Calculated properties

SnSi3O8 in P2/m, +5.4% shear strain between [010] and [100]; CHGNet 0.3.0 (machine-learned potential); strain-induced change in total energy: 10.93 meV per atom; shear stress σs: 7.112 GPa
ZnSiN2 in P21/c, #14, under biaxial strain of -1% in the (001) plane; PBE+U; computed direct band gap: 3.438 eV
TaP in I41md; PET-OMAD-S (machine-learned potential) (remark: without LO-TO splitting); highest optical phonon frequency at Γ: 394 cm^-1; vs expt.: highest zone-centre phonon 410.9 cm⁻¹ (non-centrosymmetric body-centred tetragonal (NbAs type), single crystal, 300 K, polarized micro-Raman)
HfGeTi2O8 in Pmm2, #25, under biaxial strain of -1% in the (001) plane; rVV10; CBM effective mass: 0.55 m_0
B1 CaTe; DFT (LDA); average volume per atom: 30.1 Å³/atom; vs expt.: volume 31.93 Å³/atom (diffraction)
Ru5Ni in P-6m2; MACE-MPA-0 (machine-learned potential); frequency of the lowest Γ-point optical mode (negative values denote imaginary frequencies): 81.60 cm^-1
AgAl in Cmmm, #65, under 5 GPa pressure; DFT (r2SCAN); cell parameter a: 2.858 Å; lattice constant b: 4.935 Å; unit cell dimension c: 4.532 Å; theoretical density: 7.006 g/cm³; ⟨dNN⟩: 2.679 Å; shortest Ag–neighbor distance in the first coordination shell: 2.679 Å
Mg3PAs in Pmm2, +3% biaxial strain in the (010) plane, other dimensions held; DFT (PBEsol) (remark: without LO-TO splitting); highest optical phonon frequency at Γ: 343 cm^-1
Ga3AsSb2 in P3m1, +1.2% uniaxial strain along [1-100]; DFT (PBEsol); average volume per atom: 26.8 Å³/atom
ordered Si0.125Ge0.875 in P3m1, #156, -4.5% axial strain along [0001] at fixed cross-section; DFT (PBEsol); ⟨dNN⟩: 2.388 Å; shortest Si–neighbor distance in the first coordination shell: 2.341 Å; longest Si bond length in the first coordination shell: 2.403 Å
K2CoI4 in P21/m, #11, under biaxial strain of +1.6% in the (001) plane; DFT (PBEsol) (remark: doubtful); CBM effective mass: 2.50 m_0
SnFe3Ge2 in P-6m2, #187, in the ferromagnetic phase; DFT (PBE); magnetic moment: 0.71 μB per atom
Cs2HgInBr6 in P4/mmm, #123, using the Cs2AuInBr6 cell parameters; DFT (PBEsol) (remark: doubtful); electronic DOS in a window of about ±0.2 eV centered on the Fermi energy: 0.099 states/eV per atom
TiSiC2 in P63mc, -1% biaxial strain in the (0001) plane; PET-OMAD-S (machine-learned potential) (remark: without LO-TO splitting); highest optical phonon frequency at Γ: 798 cm^-1
ordered Li3P0.5As0.5 in P-6m2, #187; SCAN; hole conductivity effective mass (directional harmonic mean): 0.564 m_0
Ba2TiPbO6 in Amm2; DFT (PBEsol); CBM effective mass: 0.57 m_0
ordered Ta0.5Nb0.5P in Cm, #8; DFT (PBEsol); average volume per atom: 15.5 Å³/atom
ordered Ba0.5Sr0.5Hf0.5Zr0.5O3 in F-43m, #216, under biaxial strain of +1% in the (001) plane; DFT (PBE); average volume per atom: 14.9 Å³/atom
KCoNiIn9 in P-6m2, #187, under biaxial strain of -1.2% in the (10-10) plane; DFT (PBE); average volume per atom: 24.3 Å³/atom
InGaAl2O6 in R3, -0.8% biaxial strain in the (0001) plane; MACE-MPA-0+D3(BJ) (machine-learned potential); average volume per atom: 9.7 Å³/atom
CaMoO3 in Cmcm; DFT (PBE); electronic DOS in a window of about ±0.2 eV centered on the Fermi energy: 0.448 states/eV per atom
K2HgTiTe4 in I-42m, #121, (001)-plane biaxial strain: -4.5%, cell clamped out of plane; DFT (PBE); frequency of the lowest Γ-point optical mode (negative values denote imaginary frequencies): 31.68 cm^-1
B2 NiSi in Pm-3m, #221; PW91; electronic DOS in a window of about ±0.2 eV centered on the Fermi energy: 0.323 states/eV per atom; mean Fermi speed: 6.935 10⁵ m/s
ordered Ba0.5Ca0.5Mg2As2 in P2/m, #10, under biaxial strain of -2.4% in the (001) plane; HSE06@PBE; computed direct band gap: 1.845 eV
Hf2Zr3Ti2N7 in C2/m, #12; SevenNet-0 (machine-learned potential); average volume per atom: 11.4 Å³/atom
Hf2TiTaO8 in P2, #3; WC; largest atomic spin magnetic moment: 0.492 Bohr magnetons
ordered Hf0.4Zr0.6S1.4Se0.6 in P3m1, #156, under biaxial strain of +3% in the (0001) plane; LAK; CBM effective mass: 0.99 m_0
NdGeSi in Imma, #74; DFT (PBE); cell parameter a: 4.136 Å; lattice constant b: 4.284 Å; unit cell dimension c: 14.75 Å; theoretical density: 6.227 g/cm³; ⟨dNN⟩: 2.664 Å; shortest Si–neighbor distance in the first coordination shell: 2.364 Å
ordered AlAs0.5Sb0.5 in R3m, #160, (11-20)-plane biaxial strain: +2%, cell clamped out of plane; CHGNet 0.3.0 (machine-learned potential); frequency of the lowest Γ-point optical mode (negative values denote imaginary frequencies): 36.89 cm^-1
ordered Sc0.5Al0.5N in Cm, #8, +3% axial strain along [001] at fixed cross-section; DFT (r2SCAN); CBM effective mass: 1.35 m_0
Li3SbTe4 in Pm-3m, #221; revPBE (remark: doubtful); electronic DOS in a window of about ±0.2 eV centered on the Fermi energy: 0.581 states/eV per atom
B1 LiCl, under biaxial strain of +4.5% in the (110) plane; DFT (LDA); strain-induced change in total energy: 15.39 meV per atom; ⟨σ∥⟩ (tension positive): 3.343 GPa